Simulation summary

With PBE, we obtain for Tl2As2TiS6 (P-3, trigonal) a mass density of 4.736 g/cc, an average nearest-neighbor distance of 2.472 Å, an a-axis lattice constant of 6.604 Å, a length of lattice vector c of 7.417 Å and a mean Ti-site bond distance (CN = 6) of 2.455 Å.
With PBEsol, we obtain for Li2NbOsN6 (R-3) a mass density of 5.424 g/cc, an average nearest-neighbor distance of 2.018 Å, an a-axis lattice constant of 5.318 Å, a length of lattice vector c of 14.29 Å and a mean N-site bond distance (CN = 3) of 2.099 Å.
Calculations on W2Se3Te (Pmn2_1, orthorhombic) with PBE+D3(BJ) yield a mass density of 9.626 g/cc, an average nearest-neighbor distance of 2.568 Å, an a-axis lattice constant of 3.333 Å, a cell length b of 13.16 Å, a length of lattice vector c of 5.760 Å and a mean W-site bond distance (CN = 6) of 2.584 Å.
Calculations on ZnSiSb2 (P3m1, trigonal) with PBEsol yield a mass density of 5.119 g/cc, an average nearest-neighbor distance of 2.581 Å, an a-axis lattice constant of 4.250 Å, a length of lattice vector c of 6.987 Å and an average distance from the Sb site to its first coordination shell of 2.653 Å.
Measurements on Rh (Fm-3m) find a density of 12.41 g/cm³ (wrought metal) and a = 3.794 Å (fcc). With PBE, we obtain for face-centered cubic Rh a mass density of 12.15 g/cc, an average nearest-neighbor distance of 2.709 Å, an a-axis lattice constant of 3.831 Å and a mean Rh-site bond distance (CN = 12) of 2.709 Å.
With PBE, we obtain for HfSnO4 (P2_1/m, monoclinic) a mass density of 8.345 g/cc, an average nearest-neighbor distance of 2.052 Å, an a-axis lattice constant of 6.059 Å, a cell length b of 3.481 Å, a length of lattice vector c of 7.307 Å and an angle β between the conventional lattice vectors a and c of 111.1 °.
Calculations on CuInSi2O6 (C2/c) with PBEsol yield a mass density of 3.824 g/cc, an average nearest-neighbor distance of 1.687 Å, an a-axis lattice constant of 11.01 Å, a cell length b of 11.29 Å, a length of lattice vector c of 5.227 Å and an angle β between the conventional lattice vectors a and c of 118.0 °.
Calculations on NbVN2 (Pmmn, orthorhombic) with PBEsol yield a mass density of 7.586 g/cc and an average nearest-neighbor distance of 2.102 Å.
Measurements on FeBiO3 (R3c) find a density of 8.31 g/cm³ (polycrystal, pycnometer). Calculations on cubic perovskite FeBiO3 with r²SCAN yield a mass density of 8.990 g/cc, an average nearest-neighbor distance of 2.093 Å, an a-axis lattice constant of 3.866 Å and a mean Fe-site bond distance (CN = 6) of 1.933 Å.
With PBEsol, we obtain for BiScH6 (Fm-3m) a mass density of 3.248 g/cc, an average nearest-neighbor distance of 1.983 Å, an a-axis lattice constant of 8.101 Å and a mean Sc-site bond distance (CN = 6) of 1.969 Å.
With PBEsol, we obtain for Hf3Ti3Al6C10 (P-3m1, trigonal) a mass density of 6.481 g/cc, an average nearest-neighbor distance of 2.089 Å, an a-axis lattice constant of 3.266 Å, a length of lattice vector c of 26.66 Å and an average distance from the Ti site to its first coordination shell of 2.210 Å.
With PBE, we obtain for KScSTe (R3m, rhombohedral) a mass density of 3.638 g/cc, an average nearest-neighbor distance of 2.871 Å, an a-axis lattice constant of 4.055 Å, a length of lattice vector c of 23.44 Å and a mean Sc-site bond distance (CN = 6) of 2.800 Å.
With PBEsol, we obtain for MgHg4Se3Te2 (R3m, rhombohedral) a mass density of 7.132 g/cc, an average nearest-neighbor distance of 2.681 Å, an a-axis lattice constant of 4.435 Å, a length of lattice vector c of 54.09 Å and a mean Hg-site bond distance (CN = 4) of 2.726 Å.
In experiments on Li2AuSb (F-43m), a = 6.442 Å (Li2EX series). With PBEsol, we obtain for Li2AuSb (F-43m, cubic) a mass density of 7.968 g/cc, an average nearest-neighbor distance of 2.824 Å, an a-axis lattice constant of 6.521 Å and a mean Sb-site bond distance (CN = 8) of 2.824 Å.
Calculations on ZrSSe (P3m1, trigonal) with PBE+D3(BJ) yield a mass density of 4.804 g/cc, an average nearest-neighbor distance of 2.595 Å, an a-axis lattice constant of 3.686 Å, a length of lattice vector c of 11.88 Å and a mean Zr-site bond distance (CN = 6) of 2.619 Å.
Calculations on La2PbZrO6 (R32, rhombohedral) with PBEsol yield a mass density of 6.564 g/cc, an average nearest-neighbor distance of 2.174 Å, an a-axis lattice constant of 6.191 Å, a length of lattice vector c of 15.37 Å and a mean La-site bond distance (CN = 6) of 2.398 Å.
With PBE, we obtain for HfSi2O6 (C222, orthorhombic) a mass density of 3.486 g/cc, an average nearest-neighbor distance of 1.673 Å, an a-axis lattice constant of 5.239 Å and a length of lattice vector c of 6.047 Å.
Calculations on SbGaN2 (P3m1, trigonal) with PBE yield a mass density of 5.358 g/cc, an average nearest-neighbor distance of 2.033 Å, an a-axis lattice constant of 3.264 Å, a length of lattice vector c of 7.372 Å and a mean Sb-site bond distance (CN = 4) of 2.441 Å.
In experiments on Al3Ni2 (P-3m1), the density is 4.9 g/cm³. Calculations on Al3Ni2 (P4/mmm, tetragonal) with PBE yield a mass density of 5.026 g/cc, an average nearest-neighbor distance of 2.531 Å, an a-axis lattice constant of 2.836 Å, a length of lattice vector c of 16.30 Å and a mean Al-site bond distance (CN = 12) of 2.713 Å.
Calculations on InAgO (P4/mmm, tetragonal) with PBEsol yield a mass density of 7.776 g/cc, an average nearest-neighbor distance of 2.270 Å, an a-axis lattice constant of 3.402 Å, a length of lattice vector c of 4.403 Å and a mean Ag-site bond distance (CN = 4) of 2.406 Å.
Calculations on BaTi2SnO6 (P4/mmm) with PBEsol yield a mass density of 6.100 g/cc, an average nearest-neighbor distance of 2.121 Å, an a-axis lattice constant of 3.938 Å, a length of lattice vector c of 7.859 Å and a mean Ba-site bond distance (CN = 12) of 2.801 Å.
Calculations on TiSnSe2Te2 (Pm, monoclinic) with PBE+D3(BJ) yield a mass density of 6.017 g/cc, an average nearest-neighbor distance of 2.656 Å, an a-axis lattice constant of 6.329 Å, a cell length b of 3.704 Å, a length of lattice vector c of 6.830 Å and an angle β between the conventional lattice vectors a and c of 91.92 °.
With rev-vdW-DF2, we obtain for WZrS2Se2 (P3m1, trigonal) a mass density of 6.424 g/cc, an average nearest-neighbor distance of 2.536 Å, an a-axis lattice constant of 3.497 Å, a length of lattice vector c of 12.13 Å and a mean Zr-site bond distance (CN = 6) of 2.596 Å.
In experiments on ScH2 (Fm-3m), the density is 2.851 g/cm³ (X-ray) and a = 4.783 Å (cubic). Calculations on fluorite-type ScH2 (Fm-3m, cubic) with r²SCAN yield a mass density of 2.872 g/cc, an average nearest-neighbor distance of 2.066 Å, an a-axis lattice constant of 4.771 Å and a mean Sc-site bond distance (CN = 8) of 2.066 Å.